Calculated properties

Task: estimate the HSE06 result for ZrPt6Ag (space group P4/mmm) (biaxially strained by +2.4% in the (001) plane).
Answer: density of states within about 0.2 eV of the Fermi level 0.646 states/eV per atom

Q: What does PET-OMAD-S (machine-learned potential) give for HfGe2 (space group Cmcm) (+3% uniaxial strain along [100])?
A: The volume is 17.6 Å³ per atom.
Measurements on unstrained HfGe2 (Cmcm) find a volume of 18.03 Å³/atom (diffraction).

Task: estimate the HSE06 result for FePt3 (space group I4/mmm) (+1.5% biaxial strain in the (001) plane).
Answer: density of states within about 0.2 eV of the Fermi level 0.571 states/eV per atom, spin polarisation near the Fermi level -39.23 % and largest spin moment on one atom 3.740 μB
Experimentally, unstrained FePt3 (phase not stated) has an ordered moment of 3.3 μB (for Fe).

Task: estimate the PBEsol+DMFT result for manganese silicon telluride (Mn3Si2Te6) (space group P-31c) (under 1.5 GPa pressure) (remark: not the ground state).
Answer: largest lasting moment of a d shell in the paramagnet 3.893 μB and largest instantaneous moment of a d shell 3.984 μB